When MnInF₆ [R3̄m] is calculated with HSE, the mean atomic volume is 12.3 A^3/atom.

When InBiSe₂ [R3m] (+0.5% [11̄00] uniaxial strain) is calculated with DFT-LDA, the mean atomic volume is 27.5 A^3/atom.

We ran r²SCAN on Hg₂BeSeTe₂ [P3m1] and found that its mean atomic volume is 29.3 A^3/atom.

When Ti2Ni [I4/mcm] is calculated with GGA-PBEsol, the mean atomic volume is 14.4 A^3/atom. Experiment gives Ti2Ni (Fd-3m) a volume of 15.11 Å³/atom (diffraction).

When NaAuTe [P6₃/mmc] is calculated with DFT-LDA, the mean atomic volume is 24.7 A^3/atom. Measurements on NaAuTe (P63/mmc) find a volume of 25.54 Å³/atom (diffraction).

When V5CuFe4 [P4/mmm] is calculated with GGA-PBEsol, the mean atomic volume is 11.6 A^3/atom.

We ran HSE06+D3 on HgCl2 [Pnma] and found that its mean atomic volume is 29.3 A^3/atom. In the lab, it shows a volume of 27.37 Å³/atom (diffraction).

When Au2AsSe [R-3m] is calculated with r²SCAN, the mean atomic volume is 19.8 A^3/atom.

We ran r²SCAN on BaBiSeS [R3m] and found that its mean atomic volume is 30.4 A^3/atom.

When WMo₂S₄Te₂ [P3m1] is calculated with r²SCAN+D3(BJ), the mean atomic volume is 20.8 A^3/atom.

When CdCrRh4Ga2 [P4/mmm] is calculated with r²SCAN, the mean atomic volume is 14.2 A^3/atom.

When GaAl4N2Sb3 [R3m] is calculated with GGA-PBEsol, the mean atomic volume is 21.0 A^3/atom.

We ran r²SCAN on HfRh₅ [Cmmm] and found that its mean atomic volume is 14.6 A^3/atom.

We ran HSE06+D3 on LiAg₂PCl₆ [R3] (-3% equibiaxial strain in (0001)) and found that its mean atomic volume is 32.4 A^3/atom.

We ran GGA-PBEsol on 21H-SiC [P3m1] and found that its mean atomic volume is 10.3 A^3/atom. In experiments on SiC (R3m), the volume is 10.35 Å³/atom (diffraction).

When Mg₂CdZnO₄ [Pm] is calculated with GGA-PBEsol, the mean atomic volume is 12.9 A^3/atom.

We ran GGA-PBEsol on SmB₅C [P4mm] (+1% equibiaxial strain in (001)) and found that its mean atomic volume is 9.7 A^3/atom.

We ran r²SCAN on Mg₂SnZnO₄ [P2/m] (at 16 GPa) and found that its mean atomic volume is 10.3 A^3/atom.

We ran GGA-PBEsol on In₃Sc₂P₅ [R3̄m] and found that its mean atomic volume is 19.6 A^3/atom.

When Co₅PdNi₂ [R3m] (at 5 GPa) is calculated with MACE-MPA-0 (machine-learned potential), the mean atomic volume is 11.3 A^3/atom.

When ZrFeS₂ [Pmma] is calculated with GGA-PBEsol (remark: not the ground state), the mean atomic volume is 15.5 A^3/atom.

When CsLuCdS3 [Cmcm] is calculated with GGA-PBEsol, the mean atomic volume is 27.0 A^3/atom.

We ran HSE on Mg₂RhAl₃ [R3̄m] (at 15 GPa) and found that its mean atomic volume is 14.8 A^3/atom.

We ran PET-OMat-S (machine-learned potential) on Cs2SiS3 [C2/m] (+3% uniaxial strain along [100]) and found that its mean atomic volume is 35.7 A^3/atom.

When Au2In2Sb [P-3m1] (+2% biaxial strain in the (0001) plane) is calculated with vdW-DF3-opt1, the mean atomic volume is 24.1 A^3/atom.

We ran r²SCAN+rVV10 on HgMnH₆ [C2/m] and found that its mean atomic volume is 10.1 A^3/atom.

We ran r²SCAN on CaAgCl₄ [I4/mcm] and found that its mean atomic volume is 24.3 A^3/atom.

We ran GGA-PBEsol on Hf2GeSiO8 [I-4] (+1% biaxial strain in the (001) plane) and found that its mean atomic volume is 10.0 A^3/atom.

When YRu [Pm-3m] (-1.5% uniaxial strain along [111]) is calculated with GGA-PBEsol, the mean atomic volume is 18.8 A^3/atom.

We ran r²SCAN on Cr3Sn [Pm-3n] and found that its mean atomic volume is 13.4 A^3/atom.

We ran MACE-MPA-0 (machine-learned potential) on MnPt₄Cu₃ [Pmmm] and found that its mean atomic volume is 14.1 A^3/atom.

We ran SCAN+rVV10 on In2O2Te [I4/mmm] and found that its mean atomic volume is 17.4 A^3/atom.